Simulation summary

Q: What does DFT-PBEsol give for ScInN2 (space group R-3m)?
A: The bulk modulus is 196 GPa.

Task: estimate the DFT-PBEsol result for LiIrS$_2$ (space group P6$_3$/mmc, no. 194).
Answer: lowest optical phonon at the zone centre (negative if imaginary) -56.58 cm⁻¹

Q: What does DFT-PBEsol give for IrPt$_3$ (space group Pm$\bar{3}$m, no. 221) (on the lattice of IrRh3)?
A: The calculated band gap is 0.00 eV.

Q: What does DFT-r2SCAN give for hexagonal Ni$_3$In (-2.4% uniaxial strain along [1-100])?
A: The volume is 12.6 Å³ per atom.

Task: estimate the DFT-r2SCAN result for LiNbSe3 (space group R3c) (remark: doubtful).
Answer: mean electronic relative permittivity 14.91 and long-wavelength refractive index (mean over directions) 3.862

Task: estimate the DFT-PBEsol result for ScPSe (space group I4/mmm, no. 139).
Answer: calculated band gap 0.00 eV

Q: What does DFT-HSE06 give for SrSnS2 (space group Pm) (on the lattice of SrGeS2)?
A: The calculated smallest direct gap is 1.030 eV.

Q: What does DFT-PBEsol give for Zr$_5$W (space group C2/m, no. 12)?
A: The density of states within about 0.2 eV of the Fermi level is 1.317 states/eV per atom, the shear modulus (Hill average) is 40.98 GPa, the Young's modulus (Hill average) is 108.8 GPa, the Poisson's ratio (Hill average) is 0.327, the longitudinal speed of sound in a polycrystal is 4.336 km/s and the transverse speed of sound in a polycrystal is 2.199 km/s.

Task: estimate the DFT-r2SCAN result for HgSnAs2 (space group I-42d).
Answer: lattice constant a 6.147 Å, lattice constant c 12.08 Å, density 6.828 g/cm³, mean distance to the nearest neighbour 2.640 Å and mean distance from As to its 4 nearest neighbours 2.646 Å

Task: estimate the DFT-PBEsol result for Rb$_2$S (space group P4$_2$/mnm, no. 136).
Answer: volume 45.8 Å³ per atom
As measured, Rb2S (Fm-3m) has a volume of 37.31 Å³/atom (diffraction).

Q: What does DFT (LDA) give for KIrS$_2$ (space group R3m, no. 160) (-1.5% uniaxial strain along [0001])?
A: The lowest optical phonon at the zone centre (negative if imaginary) is 124.2 cm⁻¹.

Task: estimate the DFT-PBEsol result for SrScPd$_2$Al (space group I$\bar{4}$m2, no. 119).
Answer: resistivity times mean free path, ρλ (in the basal plane) 14.87 10⁻¹⁶ Ω m², resistivity times mean free path, ρλ (along c) 18.15 10⁻¹⁶ Ω m², Poisson's ratio (Hill average) 0.361, longitudinal speed of sound in a polycrystal 4.326 km/s, transverse speed of sound in a polycrystal 2.018 km/s and elastic Debye temperature 244.6 K

Q: What does DFT-HSE06 give for TaAsS (space group P2$_1$/c, no. 14)?
A: The volume is 18.5 Å³ per atom.

Task: estimate the DFT-PBEsol result for CoIr$_2$NiSi$_2$ (space group I$\bar{4}$, no. 82).
Answer: longitudinal speed of sound in a polycrystal 5.290 km/s, transverse speed of sound in a polycrystal 2.458 km/s and elastic Debye temperature 346.9 K

Q: What does DFT-PBEsol give for Nb$_2$AlC (space group R$\bar{3}$m, no. 166)?
A: The formation energy is -0.49 eV per atom.

Q: What does SevenNet-0 (machine-learned potential) give for SrZnO2 (space group R-3m) (+2.4% biaxial strain in the (0001) plane)?
A: The volume is 20.4 Å³ per atom.
As measured, unstrained SrZnO2 (Pnma) has a volume of 13.90 Å³/atom (diffraction).